| Crystal | Space group | Case | Functional | Result | experimental value |
|---|---|---|---|---|---|
| AgAlSi2N4 | #82 | - | DFT-PBE | ρ 4.779 g/cm3; ⟨d_NN⟩ 1.846 Å; length of lattice vector a 4.507 Å; unit-cell parameter c 8.451 Å; Ag-site bond length averaged over the 4 nearest neighbours 2.213 Å | - |
| AuNiPdSn | P3m1 | - | DFT-PBEsol | ρ 11.28 g/cm3; ⟨d_NN⟩ 2.507 Å; length of lattice vector a 3.990 Å; unit-cell parameter c 5.132 Å; Ni-site bond length averaged over the 8 nearest neighbours 2.518 Å | - |
| Mg3CdO4 | Pm-3m | -1% biaxial strain in the (001) plane | DFT-PBEsol | ρ 4.934 g/cm3; ⟨d_NN⟩ 2.176 Å; shortest Cd nearest-neighbour distance 2.176 Å; longest center-to-vertex distance in the Cd coordination polyhedron 2.216 Å; ε_⊥ (normal to the (001) plane) 0.814 % | - |
| wurtzite ZnSe | P63mc | - | DFT-PBEsol | ρ 5.337 g/cm3; ⟨d_NN⟩ 2.442 Å; length of lattice vector a 3.982 Å; unit-cell parameter c 6.543 Å; Se-site bond length averaged over the 4 nearest neighbours 2.443 Å | density = 5.26 g/cm³ (wurtzite, 300 K), a = 4.003, c = 6.54 Å (single crystal) |
| YBiSc8Ga2N12 | C2/m | - | DFT-r2SCAN | ρ 5.617 g/cm3; ⟨d_NN⟩ 2.216 Å; length of lattice vector a 9.167 Å; b lattice parameter 9.153 Å; unit-cell parameter c 7.175 Å; conventional unit cell angle β 108.6 deg | - |
| Cu2ZnZrS4 | #121 | - | DFT-PBEsol | ρ 4.406 g/cm3; ⟨d_NN⟩ 2.308 Å; length of lattice vector a 5.438 Å; unit-cell parameter c 10.50 Å; Zr-site bond length averaged over the 4 nearest neighbours 2.423 Å | - |
| Au6GaAlF12 | #166 | - | DFT-PBEsol | ρ 8.987 g/cm3; ⟨d_NN⟩ 2.035 Å; length of lattice vector a 6.452 Å; unit-cell parameter c 23.16 Å; Au-site bond distance averaged over the first neighbor shell 2.874 Å | - |
| SrZnHf2O6 | #123 | - | DFT (LDA) | ρ 7.757 g/cm3; ⟨d_NN⟩ 2.169 Å; length of lattice vector a 4.019 Å; unit-cell parameter c 8.030 Å; Zn-site bond length averaged over the 12 nearest neighbours 2.842 Å | - |
| Ba3Al2SnO8 | #8 | - | DFT-PBEsol | ρ 6.212 g/cm3; ⟨d_NN⟩ 2.038 Å; length of lattice vector a 14.10 Å; b lattice parameter 3.902 Å; unit-cell parameter c 7.210 Å; conventional unit cell angle β 106.2 deg | - |
| Ni6BC2 | #189 | - | DFT-PBEsol | ρ 8.388 g/cm3; ⟨d_NN⟩ 1.988 Å; length of lattice vector a 5.233 Å; unit-cell parameter c 3.230 Å; C-site bond length averaged over the 9 nearest neighbours 2.160 Å | - |
| PbTi2SnSe6 | P4/mmm | - | DFT-PBE | ρ 5.945 g/cm3; ⟨d_NN⟩ 2.703 Å; length of lattice vector a 5.002 Å; unit-cell parameter c 9.996 Å; Se-site bond length averaged over the 2 nearest neighbours 2.501 Å | - |
| Sr2HfTaO6 | #123 | - | DFT-PBE | ρ 7.589 g/cm3; ⟨d_NN⟩ 2.212 Å; length of lattice vector a 4.097 Å; unit-cell parameter c 8.222 Å; Ta-site bond length averaged over the 6 nearest neighbours 2.042 Å | - |